Relaxed structures from a DFT study of Bi on C's site in Si2CN4 (Aea2)

They can include metastable forms and reference structures, such as a clean host or a free molecule. Learned potentials proposed many of the starting structures, and made any amorphous part.

A periodic cell (BiC11N48Si24, charge -3), relaxed in DD-RSH-CAM:
84
Lattice="10.9346 0 0 5.4673 -6.963 -7.2743 5.4673 6.963 -7.2743" pbc="T T T"
C 16.413 -0.033 -14.358
Bi 20.958 0.427 -14.081
C 19.538 0.056 -12.22
N 13.964 -1.193 -11.826
N 19.334 -1.161 -11.829
C 13.734 -0.019 -11.819
N 18.927 1.113 -11.781
N 13.569 1.154 -11.723
Si 14.169 4.039 -9.758
Si 13.133 -4.194 -9.719
Si 7.689 -4.108 -9.681
Si 15.866 -2.854 -9.687
Si 10.436 -2.84 -9.741
Si 11.422 2.817 -9.71
Si 16.892 2.789 -9.688
Si 8.682 4.152 -9.689
N 10.89 -1.214 -9.584
C 10.966 -0.024 -9.565
N 16.153 -1.206 -9.466
C 16.391 -0.035 -9.476
N 11.068 1.163 -9.495
N 16.606 1.132 -9.417
N 11.645 -3.797 -8.941
N 17.115 -3.743 -8.903
N 14.363 -3.268 -8.94
N 8.941 -3.168 -8.942
N 7.456 3.224 -8.928
N 12.912 3.175 -8.929
N 10.183 3.738 -8.922
N 15.644 3.69 -8.934
Si 11.487 -4.171 -7.267
Si 14.154 -2.837 -7.279
Si 8.864 -2.669 -7.291
N 8.9 -0.982 -7.275
Si 7.633 2.845 -7.266
Si 13.104 2.801 -7.268
Si 10.377 4.118 -7.261
Si 6.113 -3.894 -7.174
N 13.637 -1.228 -7.162
C 8.486 0.126 -7.179
Si 15.869 4.15 -7.235
N 11.114 -5.817 -7.088
C 13.528 -0.042 -7.137
N 13.398 1.138 -7.077
N 10.774 5.751 -7.061
N 8.113 1.245 -7.047
N 5.49 5.6 -6.811
N 12.986 -3.832 -6.509
N 7.543 -3.257 -6.476
N 10.286 -3.225 -6.509
N 15.67 -3.015 -6.525
N 6.114 3.017 -6.537
N 11.589 3.156 -6.5
N 14.327 3.688 -6.512
N 8.867 3.797 -6.503
N 6.279 -5.287 -6.279
Si 7.387 -4.359 -5.086
Si 5.993 2.788 -4.863
Si 14.211 4.222 -4.866
Si 13.137 -4.271 -4.811
Si 10.332 -2.914 -4.81
Si 4.859 -2.792 -4.817
Si 11.485 2.77 -4.822
Si 8.733 4.139 -4.829
N 10.7 -1.232 -4.607
C 10.93 -0.065 -4.629
C 5.441 -0.002 -4.553
N 11.162 1.113 -4.616
N 5.138 -1.152 -4.515
N 5.742 1.146 -4.531
N 11.607 -3.818 -4.082
N 6.096 -3.708 -4.062
N 8.833 -3.31 -4.122
N 3.358 -3.176 -4.078
N 7.493 3.204 -4.096
N 12.975 3.197 -4.079
N 4.759 3.678 -4.09
N 10.228 3.688 -4.073
N 8.34 -1.243 -2.258
C 8.153 -0.07 -2.314
N 7.96 1.112 -2.326
N 2.922 -1.155 -2.174
C 2.737 0.023 -2.191
N 2.572 1.204 -2.184
